compound, space group, case, expt., method, remark, result
Gd2Cu2AlGa5, No. 38, -, -, PET-OMat-S (machine-learned potential), -, softest optical mode frequency at q = 0 (negative if unstable) 63.42 cm-1
C10H6S2, No. 2, 1 GPa, -, r²SCAN+D3(BJ), -, calculated E_gap 2.44 eV
LaTlInYSe4, No. 10, -, -, TM, -, atomic volume 29.5 Å^3/atom
CoC4N2H4Br2, No. 65, -, -, PBEsol+DMFT, -, highest long-lived on-site d-electron moment in the paramagnetic (PM) phase 2.843 μB; maximum instantaneous local moment of a d shell 2.879 μB
HfFe4Zr, No. 216, +2% [001] uniaxial strain, -, LDA, -, net magnetization 0.73 μB/atom
LiCoC4O4, No. 215, 8 GPa, -, BLYP, -, calculated E_gap 4.24 eV
Na2AlGaSSe3, P1, -, -, PBEsol, -, formation energy from the elements -0.96 eV per atom
Ru4PtNi, No. 8, "38% unlike-species pairs, Cm ordering", -, MACE-MPA-0 (machine-learned potential), -, atomic volume 13.7 Å^3/atom
WPd4, No. 166, -, -, AM05, -, density of states within about 0.2 eV of the Fermi energy 1.171 states/eV per atom
PdO2F5, No. 1, 0.5 GPa, -, r²SCAN+D3(BJ), doubtful: two programs disagree under rev-vdW-DF2, shortest O nearest-neighbour distance 1.165 Å; distance from oxygen to the furthest atom in its first coordination sphere 1.165 Å
C6H8N2O2, No. 14, 0.5 GPa, "C6H8N2O2 (P21/c) at ambient pressure: volume = 8.64 Å³/atom (173 K, diffraction)", HSE06+D3, -, atomic volume 8.3 Å^3/atom
Ni7Cu2, P-31m, at 8 GPa, -, HSE06, "doubtful: the cells may be in different spin or electronic states, so their differences needn't come from the stated change", atomic volume 10.7 Å^3/atom
CdGaAlSe2TeS, No. 1, -, -, PBEsol, -, effective mass of electrons 0.17 m0
KYbBr3, No. 221, +0.75% (111) biaxial strain, -, GAM, 4f levels left out, calculated minimum direct band gap 3.861 eV
Sn2H2Cl4, No. 14, 1 GPa, -, HSE06, doubtful, effective mass of electrons 1.27 m0
PbCd3S2Se2, No. 160, -, -, TASK, doubtful, effective mass of electrons 0.83 m0